Simulation summary

orthorhombic Mo₂C by LAK -> computed band gap 0.00 eV; vs measured: band gap = 0 eV (a metal, no gap)
YSi₃ (space group Cmcm, no. 63), at 2 GPa by r2SCAN meta-GGA -> computed band gap 0.00 eV
V6C3N (space group R3) by HSE12 -> computed band gap 0.00 eV
KHg₂F₅ (space group Immm, no. 71) by DSH -> computed band gap 5.22 eV
Ag₂Sb₂MnSe₆ (space group C2/c, no. 15) by PBEsol+DMFT -> computed band gap 0.00 eV
MoCo4Al5 (space group P4/mmm), -1.2% biaxial strain in the (001) plane by HSE03 -> computed band gap 0.00 eV
Al6Se5S (space group P3m1), at 0.5 GPa by rev-vdW-DF2 -> computed band gap 1.11 eV
LaSm5IrSe2 (space group Amm2), on the lattice of LaLu5IrSe2 by HSE06 hybrid DFT -> computed band gap 0.00 eV
WCoNi₂ (space group I4/mmm, no. 139) by DFT (PBEsol) -> computed band gap 0.00 eV
AlScPt₂Ga₂ (space group P3̄m1, no. 164), on the lattice of MgScPt2Ga2 by HSE06 hybrid DFT -> computed band gap 0.00 eV
Pd₅In₂ (space group Cccm, no. 66) by WC -> computed band gap 0.00 eV
Rb₂BaZn₂S₄ (space group P1, no. 1) by HSE06 hybrid DFT -> computed band gap 2.95 eV